According to PBEsol on HSE06 bands with spin–orbit coupling, AlB2N3 (P3m1) (uniaxially strained by -0.5% along [11-20]) has a spherically averaged electron mobility μ_n (300 K) of 352.0 cm2/V·s, a longitudinal electron mobility (parallel to stress, 300 K) of 286.6 cm2/V·s, an electron mobility μ_e at room temperature averaged over directions normal to the stress axis of 384.7 cm2/V·s, a μ_h (300 K, directional average) of 42.26 cm2/V·s, a 300 K mobility of holes in the loading direction of 72.94 cm2/V·s and a 300 K mobility of holes averaged over directions perpendicular to the stress of 26.92 cm2/V·s. At the HSE06 level, BaSrF2 (R-3m) (+3% biaxial strain in the (0001) plane, other dimensions held) shows a frequency of the lowest Γ-point optical mode (negative values denote imaginary frequencies) of 67.40 1/cm. According to PET-MAD-S 1.6 (machine-learned potential), Pd7Au (C2/m) has a B_0 of 158 GPa. At the r²SCAN level, MgBi2O6 (P42/mnm) (+0.5% biaxial strain in the (001) plane) shows a frequency of the lowest Γ-point optical mode (negative values denote imaginary frequencies) of 68.17 1/cm. At the r²SCAN level, Co3Nb2O8 (P-1) shows a maximum atom-resolved spin moment of 2.619 μ_B. According to r²SCAN, TiMo3S4Te4 (P3m1) (uniaxially strained by -1% along [11-20]) has an average DOS within approximately ±0.4 eV of the Fermi level of 0.317 states/eV per atom. At the r2SCAN+rVV10 level, In2GaF5 (I4mm) shows a calculated bandgap of 2.73 eV. At the r²SCAN level, rutile iridium oxide shows a phonon-limited basal-plane resistivity at room temperature of 7.353 μΩ·cm, a phonon-limited resistivity along the c axis at room temperature of 12.25 μΩ·cm, an electron-phonon coupling strength λ of 0.166 and an electronic MFP λ_e (T = 300 K) of 15.54 nm. Measurements on it find a resistivity of 28 μΩ cm (rutile, single crystal, in the basal plane, 300 K, resistivity) and a resistivity of 49 μΩ cm (rutile, single crystal, along c, 300 K, resistivity). According to rev-vdW-DF2, WZrC2 (R-3m) has an average DOS within approximately ±0.2 eV of the Fermi level of 0.291 states/eV per atom and a mean Fermi speed of 5.943 10⁵ m/s. At the r²SCAN level, Cs2PdTe2 (Immm) (remark: without LO-TO splitting) shows an ω_max(Γ) of 189 1/cm. At the PBEsol+DMFT level, molybdenum triboride (MoB3) (R-3m) shows a maximum long-time d-shell magnetic moment in the paramagnetic phase of 0.000 μ_B, a maximum short-time (τ = 0) d-shell moment of 1.716 μ_B and a ratio of the quasiparticle effective mass to the band mass of 1.044. According to GGA-PBEsol, Pb4GeTe5 (Immm) has a modulus of rigidity (Hill average) of 28.81 GPa, a Hill Young's modulus E_H of 71.51 GPa, a polycrystalline Poisson's ratio ν (Hill average) of 0.241, an aggregate compressional wave velocity V_P of 3.246 km s⁻¹ and a v_t (polycrystal) of 1.896 km s⁻¹. At the GGA-PBEsol level, In3GaPAs3 (Amm2) shows a frequency of the lowest Γ-point optical mode (negative values denote imaginary frequencies) of 38.36 1/cm. At the GGA-PBEsol level, Mn2P (I4/mcm) (+3.6% shear strain between [001] and [110]) shows an average DOS within approximately ±0.2 eV of the Fermi level of 1.203 states/eV per atom, an energy relative to the unstrained structure of 4.379 meV atom⁻¹ and a σ_shear of 3.630 GPa. At the GGA-PBEsol level, Be4S3O (Cm) (remark: doubtful: the cell and its end members may not have kept one structure) shows an E_mix (ref. BeO and BeS, both P63mc) of 192.1 meV atom⁻¹. At the r2SCAN+rVV10 level, Li2TaBiO6 (R3) ((0001) plane strained biaxially by +1%) shows a V/N of 11.0 Å3/atom.